Calculated properties

* Sr2InAu3Sn4 (P-4m2): DFT (PBEsol) cell volume per atom 25.2 Å³ per atom
* ordered Cs0.2Rb0.8F (C2/m): DFT (PBEsol) cell volume per atom 22.9 Å³ per atom
* Mg4Nb2O9 (P-3c1): MACE-MPA-0 (machine-learned potential) cell volume per atom 11.3 Å³ per atom; vs experiment: volume = 10.79 Å³/atom (diffraction)
* YNi4Ge (Cmmm): DFT (PBEsol) cell volume per atom 13.5 Å³ per atom
* GeO2 (C2/m): hybrid DFT (HSE06) cell volume per atom 9.8 Å³ per atom; vs experiment: GeO2 (P42/mnm): volume = 9.23 Å³/atom (diffraction)
* PdFeOTe (P4/nmm): DFT (r2SCAN) (remark: doubtful: it relaxed to a cell whose proportions differ from the given one's by over 8%) cell volume per atom 17.1 Å³ per atom
* AgCo2NiF8 (Cmmm): r2SCAN+rVV10 (remark: not the ground state) cell volume per atom 12.1 Å³ per atom
* Cd2ZnWO6 (P2_1/c): DFT (r2SCAN) cell volume per atom 11.5 Å³ per atom